{"formula": "TaAgCo2", "sg": "P4/mmm, no. 123", "xc": "r2SCAN meta-GGA", "bare c-axis plasma frequency ωp,c [eV]": 2.270, "ρ0λ averaged over transport directions [10⁻¹⁶ Ω m²]": 39.53, "resistivity–mean free path product in the basal plane [10⁻¹⁶ Ω m²]": 36.40, "product of resistivity and electron mean free path along the c direction [10⁻¹⁶ Ω m²]": 47.76}
{"formula": "In2NAs", "sg": "P3m1, no. 156", "xc": "DFT (PBEsol)", "remark": "doubtful", "bare c-axis plasma frequency ωp,c [eV]": 1.774}
{"formula": "Pd2Si", "sg": "Immm", "xc": "DFT (PBEsol)", "bare c-axis plasma frequency ωp,c [eV]": 5.978, "ρ0λ averaged over transport directions [10⁻¹⁶ Ω m²]": 8.986, "resistivity–mean free path product in the basal plane [10⁻¹⁶ Ω m²]": 7.684, "product of resistivity and electron mean free path along the c direction [10⁻¹⁶ Ω m²]": 13.60, "ν (Hill average)": 0.366, "longitudinal sound velocity vl (polycrystalline) [km s⁻¹]": 5.202, "lab value": "Pd2Si (P-62m): plasma energy = 2.8 eV (Drude fit to optical constants)"}
{"formula": "RuCoNiAl3", "sg": "P4mm, no. 99", "case": "+1% (001) biaxial strain", "xc": "DFT (PBEsol)", "remark": "doubtful", "bare c-axis plasma frequency ωp,c [eV]": 3.422}
{"formula": "BaYZn2Ge2", "sg": "P-3m1, no. 164", "case": "lattice parameters set to BaCaZn2Ge2 values", "xc": "DFT (PBEsol)", "remark": "doubtful", "bare c-axis plasma frequency ωp,c [eV]": 1.743, "product of resistivity and electron mean free path along the c direction [10⁻¹⁶ Ω m²]": 55.44}
{"formula": "CdTi", "sg": "P-6m2, no. 187", "case": "lattice parameters set to MgTi values", "xc": "DFT (PBEsol)", "remark": "doubtful: two programs disagree under PBEsol", "bare c-axis plasma frequency ωp,c [eV]": 0.901, "product of resistivity and electron mean free path along the c direction [10⁻¹⁶ Ω m²]": 171.2}
{"formula": "YTi2Rh3", "sg": "P4/mmm", "xc": "r2SCAN meta-GGA", "remark": "doubtful: two programs disagree under PBEsol", "bare c-axis plasma frequency ωp,c [eV]": 1.320}
{"formula": "WPtRh", "sg": "I4mm, no. 107", "xc": "r2SCAN+rVV10", "remark": "doubtful", "bare c-axis plasma frequency ωp,c [eV]": 3.623}